Calculated properties

RbPH (P1) by BEEF-vdW → theoretical lowest direct bandgap 1.863 eV
Rb$_2$ZnSnTe$_4$ (I$\bar{4}$2m), -1.5% uniaxial strain along [001] by r2SCAN → electron effective mass m* 0.34 m_e
Ti$_2$CoNi$_2$Si$_4$ (P$\bar{3}$m1) by r2SCAN → average DOS within approximately ±0.2 eV of the Fermi level 0.645 states/eV per atom, VRH shear modulus G 53.85 GPa, modulus of elasticity (Hill average) 145.9 GPa, elastic modulus C$_{11}$ 262.5 GPa, elastic modulus C$_{12}$ 131.2 GPa, elastic modulus C$_{13}$ 123.4 GPa
WNi$_4$Al$_3$ (I4/mmm), -1% uniaxial strain along [001] by r2SCAN → strain averaged over the two transverse directions 0.394 %
ruthenium monosilicide (RuSi) (P4/nmm) by PBEsol → elastic modulus C$_{13}$ 149.1 GPa, elastic modulus C$_{33}$ 357.1 GPa, elastic modulus C$_{44}$ 90.79 GPa, Poisson's ratio (Hill) 0.343
D022 NbPd$_3$ (I4/mmm), at 2 GPa by mBEEF → V/N 15 Å³ per atom [experiment: NbPd3 (I4/mmm) at ambient pressure: volume 15.01 Å³/atom (diffraction)]
HfSnSe$_4$ (P$\bar{3}$m1), -1% biaxial strain in the (0001) plane by PBE0 → theoretical lowest direct bandgap 2.424 eV
MgV$_2$O$_5$ (Cmcm), +1.2% uniaxial strain along [001] by HSE06 → maximum local spin moment 1.030 Bohr magnetons
Sc$_3$Ga$_2$N$_5$ (I$\bar{4}$m2), -3.6% biaxial strain in the (001) plane by r2SCAN → V/N 13 Å³ per atom
VHf3S7Se (P3m1) by rVV10 → maximum local spin moment 1.120 Bohr magnetons
FeIr$_2$Zn (P4/mmm), +1% biaxial strain in the (001) plane by PBEsol → strain along the (001) plane normal -1.309 %
V7Cu (I4/mmm) by r2SCAN → bulk elastic modulus 191 GPa
Ba6Mo2N6O (R-3) by r2SCAN → electron effective mass m* 1.40 m_e
AgSbH$_6$ (P4/mmm), P4/mmm order with 33% unlike pairs by MS2 → theoretical bandgap energy 0.0 eV
Mn$_2$GeSn (P4/mmm), on the lattice of Mn2GeAl by r2SCAN → average DOS within approximately ±0.2 eV of the Fermi level 0.798 states/eV per atom, ⟨v$_F$⟩ 3.424 10⁵ m/s, degree of spin polarisation around E$_F$ -27.21 %, maximum local spin moment 2.243 Bohr magnetons
GeSnTe4 (Cmc21) by r2SCAN+rVV10 → average DOS within approximately ±0.4 eV of the Fermi level 0.335 states/eV per atom
SiCl4 (I-43m), at 1 GPa by rev-vdW-DF2 → directionally averaged hole effective mass (harmonic mean) 1.634 m_e, median energy of optical transitions 9.805 eV
Rh8Cu (I4/mmm) by r2SCAN → elastic modulus C$_{33}$ 392.9 GPa, elastic modulus C$_{44}$ 154.7 GPa, Poisson's ratio (Hill) 0.292, longitudinal wave speed c$_L$ in a polycrystal 5.981 km s⁻¹, polycrystalline transverse sound velocity 3.241 km s⁻¹, elastic Debye temperature θ$_D$ 451.5 K
Rb2NaBi (P63/mmc), on the lattice of K2NaBi by HSE06 → bulk elastic modulus 18 GPa
Cr2TeO6 (P42/mnm), spins ferromagnetic by r2SCAN → net spin moment 0.7 μB/atom
ZnHgV$_2$O$_7$ (C2), C2 order with 33% unlike pairs by MS2 → theoretical bandgap energy 2.2 eV
monoclinic scandium oxide fluoride, +2% biaxial strain in the (001) plane, other dimensions held by r2SCAN → average in-plane stress (σ$_{xx}$ + σ$_{yy}$)/2 (tensile > 0) 6.861 GPa
Y$_4$SnPTe$_2$ (Imma), C2/m order with 46% unlike pairs by PBEsol → formation energy from the elements -1.4 eV per atom
Cd$_2$Mg$_6$S$_5$Te$_3$ (P3m1), -1% biaxial strain in the (0001) plane by HSE06 → electron effective mass m* 0.27 m_e